We ran r2SCAN+rVV10 on CsCu3TiS4 in P-43m and found that its density is 3.88 g/cm³, its energy above competing phases is 232 meV/atom and its cohesive energy is 4.14 eV/atom.
We ran DFT-r2SCAN on NdRh6InB2 in Fm-3m and found that its formation energy is -0.56 eV per atom.
We ran DFT-r2SCAN on TaWC2 in P63/mmc and found that its computed band gap is 0.00 eV.
We ran DFT-r2SCAN on NbMn2Ge2 in I4/mmm and found that its formation energy is -0.11 eV per atom.
When SrWO4 in I41/amd is calculated with DFT-HSE06, the computed band gap is 6.23 eV.
When YSbO4 in P2/c is calculated with DFT (LDA), the computed least direct gap is 2.69 eV.
We ran DFT-r2SCAN on LuB2C2 in P4/mbm and found that its density is 7.57 g/cm³, its cohesive energy is 6.87 eV/atom and its states at Fermi level is 0.15 per eV per atom.
We ran DFT-r2SCAN on MnTcO4 in Cmmm and found that its volume is 10.1 Å³ per atom.
When BaAg4Te3 in Cmcm is calculated with r2SCAN+rVV10, the shear modulus is 10.8 GPa and the Young's modulus is 29.9 GPa.
When OsOF3 in Cc is calculated with a study of an altermagnet's splitting in HSE06 (with r2SCAN+rVV10's k-mesh correction), the mean altermagnetic splitting in HSE06 is 0.071 eV.
When MgNiSn in F-43m is calculated with DFT-r2SCAN, the density is 6.01 g/cm³, the cohesive energy is 3.46 eV/atom and the states at Fermi level is 0.50 per eV per atom.
We ran DFT-r2SCAN on LiSr2Ni3 in P63/mmc (no spin) and found that its bulk modulus is 27 GPa.
When CoPt2O3 in C2 is calculated with r2SCAN+U, the largest atomic moment is 2.56 μB, the magnetisation is 0.26 T, the size of the spin polarisation at Fermi level is 1 % and the lead of parallel spins over the best other order is 290.1 meV per magnetic atom.
When stannite CZGeSe in I-42m is calculated with DFT-HSE06, the computed band gap is 0.81 eV. When Cu2ZnGeSe4 (I-4) is measured, the band gap is 1.38 eV (powder, diffuse reflectance).
When RbBaCl3 in Pnma is calculated with DFT-PBE, the magnetic moment is 0.00 μB per atom.
When Na4Ir5Pd3B8 in P2 is calculated with DFT-r2SCAN, the density is 8.43 g/cm³, the energy above competing phases is 11 meV/atom, the cohesive energy is 5.43 eV/atom and the states at Fermi level is 0.16 per eV per atom.